| compound | symmetry | system | theory | remark | highest-frequency Γ mode without LO–TO splitting [cm⁻¹] | expt. |
|---|---|---|---|---|---|---|
| Hf2ZrS2Se4 | - | free-standing 2D crystal, in-plane uniaxial ε = +1.5%, ⊥ shortest lattice translation | r2SCAN | without LO-TO splitting | 301 | - |
| TaGe | F-43m | - | PET-MAD-S 1.6 (machine-learned potential) | without LO-TO splitting | 236 | - |
| Ga2AlSb3 | P3m1 | - | r2SCAN | without LO-TO splitting | 324 | - |
| HfZrC2O8 | I-4m2 | - | SevenNet-0 (machine-learned potential) | without LO-TO splitting | 912 | - |
| Cd3Sb2 | Pn-3m | - | PBEsol | without LO-TO splitting | 130 | - |
| zinc-blende GaAs | F-43m | +3% uniaxial strain along [110], other dimensions held | SevenNet-0 (machine-learned potential) | without LO-TO splitting | 212 | unstrained GaAs (F-43m): highest zone-centre phonon = 269 cm⁻¹ (far-infrared ellipsometry) |
| rutile titania | P4_2/mnm | under biaxial strain of +3% in the (110) plane, other dimensions fixed | LDA | without LO-TO splitting | 756 | unstrained TiO2 (rutile, P42/mnm): highest zone-centre phonon = 826 cm⁻¹ (B2g, highest Raman-active mode) |
| LiAg6Cd | P4/mmm | - | AM05 | without LO-TO splitting | 357 | - |
| Tl2InI3 | Cmmm | - | PET-MAD-S 1.6 (machine-learned potential) | without LO-TO splitting | 66 | - |
| AgCuAl2 | P-6m2 | - | PET-MAD-S 1.6 (machine-learned potential) | without LO-TO splitting | 287 | - |
| HfZrS2Se2 | Pm | +2.4% uniaxial strain along [010] | PET-OMat-S+D3(BJ) (machine-learned potential) | without LO-TO splitting | 303 | - |
| CuZnSn2O6 | R3 | - | SevenNet-l3i5 (machine-learned potential) | without LO-TO splitting | 556 | - |
| NbW | Cmmm | - | SevenNet-l3i5 (machine-learned potential) | without LO-TO splitting | 182 | - |
| AlCu | P-6m2 | under uniaxial strain of -1% in the [1-100] direction | EAM (force field) | without LO-TO splitting | 305 | - |
| AgGaSSe | - | free-standing 2D crystal | PBE | without LO-TO splitting | 295 | - |
| InAl5As6 | P3m1 | +2.4% shear strain between [1-100] and [11-20] | PBEsol | without LO-TO splitting | 379 | - |
| Sr4Al2TaNbO12 | I4/mmm | - | PBE | without LO-TO splitting | 924 | - |
| Ga2TeSe | R3m | - | PBEsol+D3(BJ) | without LO-TO splitting | 305 | - |
| ordered Sn0.25Si0.75 | P3m1 | under uniaxial strain of +0.8% in the [11-20] direction | GFN1-xTB (tight binding) | without LO-TO splitting | 446 | - |
| copper antimony disulfide | R-3m | - | PET-OMAD-S (machine-learned potential) | without LO-TO splitting | 267 | CuSbS2 (chalcostibite, Pnma): highest zone-centre phonon = 335 cm⁻¹ (film, Raman) |
| Pb2HgH6 | I4/mmm | - | PET-OMAD-S (machine-learned potential) | without LO-TO splitting | 1280 | - |
| TiMo | Cmmm | under uniaxial strain of +1% in the [010] direction | PBE | without LO-TO splitting | 228 | - |
| HfZrGe2O8 | P-4m2 | - | SevenNet-l3i5 (machine-learned potential) | without LO-TO splitting | 718 | - |
| Sb2GaP2As | P3m1 | - | PET-MAD-S 1.6 (machine-learned potential) | without LO-TO splitting | 355 | - |